Simulation summary

Mg2MoP2F (P-6m2) was studied in PET-MAD-S 1.6 (machine-learned potential), where its volume per atom equals 17.1 Å³ per atom.

Within DFT (LDA), GaInAsBi (P3m1) (+2% biaxial strain in the (11-20) plane) is found to have a volume per atom of 29.5 Å³ per atom.

Within CHGNet 0.3.0 (machine-learned potential), PtAu (R-3m) is found to have a volume per atom of 16.9 Å³ per atom.

Within MACE-MPA-0 (machine-learned potential), In2AlP3 (I-4m2) is found to have a volume per atom of 24.5 Å³ per atom.

Within MACE-MPA-0 (machine-learned potential), HfO2 (Pca21) is found to have a volume per atom of 11.2 Å³ per atom. When HfO2 (P21/c) is measured, the volume is 11.53 Å³/atom (diffraction).

perovskite GdScO3 (+3% biaxial strain in the (001) plane) was studied in MACE-MPA-0+D3(BJ) (machine-learned potential), where its volume per atom equals 12.9 Å³ per atom. Experimentally, unstrained GdScO3 (Pnma) has a volume of 12.47 Å³/atom (diffraction).

ordered Si0.5Sn0.5 (Fm-3m) was studied in GFN1-xTB (tight binding), where its volume per atom equals 19.6 Å³ per atom.

NbWSi4 (Amm2) was studied in PET-OMat-S (machine-learned potential), where its volume per atom equals 14.5 Å³ per atom.

Within DFT-PBEsol, Sc5Al2P7 (C2/m) is found to have a volume per atom of 17.6 Å³ per atom.

Within MACE-MPA-0 (machine-learned potential), WSn2 (P6222) is found to have a volume per atom of 19.3 Å³ per atom.

InAlP2 (P-4m2) (+0.8% biaxial strain in the (001) plane) was studied in DFT (LDA), where its volume per atom equals 22.4 Å³ per atom.

Within DFT-PBEsol, B2 LaMg (Pm-3m) (+0.5% biaxial strain in the (110) plane) is found to have a volume per atom of 31.2 Å³ per atom. Measurements on unstrained LaMg (Pm-3m) find a volume of 31.29 Å³/atom (diffraction).

TlGaTe2 (I4/mcm) (-4.5% uniaxial strain along [001]) was studied in DFT-PBE, where its volume per atom equals 31.5 Å³ per atom. Experiment gives unstrained TlGaTe2 (I4/mcm) a volume of 30.48 Å³/atom (diffraction).

ordered CuTe0.5Se0.5 (P-6m2) (at 6 GPa) was studied in DFT-PBE, where its volume per atom equals 21.3 Å³ per atom.

Within DFT-PBE, YScN2 (P4/mmm) (-0.8% uniaxial strain along [110]) is found to have a volume per atom of 13.2 Å³ per atom.

ordered Mg0.25Zn0.75O (P-43m) was studied in rigid-ion Morse (force field), where its volume per atom equals 11.8 Å³ per atom.